Calculated properties

crystal	symmetry	system	theory	remark	ionization potential [eV]	lab value
BiIn$_{2}$SbTe$_{6}$	Pm	2D slab, N = 2 layers	r2SCAN+D4	doubtful	4.80	-
Cu$_{2}$SiS$_{3}$	-	thin film exposing the (010) face, ≈11-Å-thick layer with the outermost S substituted by O, indices in the ordered crystal's lattice basis	HSE06	-	5.27	-
CsYSnCl6	P312	(11-20) surface, 3.6 Å film	MGGAC	-	6.73	-
InMnGaF$_{6}$(11$\bar{2}$0) surface	P312	5.4 Å thick film	HISS	-	7.05	-
Pb$_{3}$SnS$_{2}$Se$_{2}$(1 1 0) surface	P4/mmm	6.0 Å thick film	r2SCAN	-	4.50	-
BaNiGe(0 1 0) surface	Pnma	4.2 Å thick film	PBEsol	-	2.48	-
ordered CdS$_{0.2}$Se$_{0.2}$Te$_{0.6}$(0 1 0) surface	Cm	8.9 Å thick film	r2SCAN	-	5.77	-
antimony triselenide(0 1 0) surface	P2$_{1}$/m	4.0 Å thick film	optB88-vdW	-	5.45	Sb2Se3 (orthorhombic, Pbnm setting, Pnma): ionisation energy 5.13 eV ((100) face, XPS valence band edge and secondary electron cut-off)
BaCaZnP2	Cmc21	(100) surface, 4.2 Å film	r2SCAN+rVV10	-	2.56	-
rubidium monoxide	-	thin film exposing the (10$\bar{1}$0) face, thickness ~14 Å, Na replacing the outermost Rb atoms	HSE06	-	3.43	-
Pb$_{2}$SnSSe$_{2}$(0 1 0) surface	Imm2	12.0 Å thick film	vdW-DF	-	4.35	-
SrCa$_{5}$O$_{6}$(0 1 0) surface	C2/m	5.1 Å thick film	r2SCAN+D3(BJ)-ATM	-	3.41	-
ordered Cd$_{0.75}$Hg$_{0.25}$S$_{0.5}$Te$_{0.5}$(11$\bar{2}$0) surface	P3m1	8.7 Å thick film	PBEsol	-	5.45	-
Ga$_{3}$NPSb(0 1 0) surface	Cm	7.5 Å thick film	HISS	-	5.72	-
YZrSe$_{3}$(0 1 0) surface	P2$_{1}$/m	3.8 Å thick film	r2SCAN+SOC	-	4.42	-
KBiSSe(11$\bar{2}$0) surface	R3m	10.4 Å thick film	LDA	-	4.71	-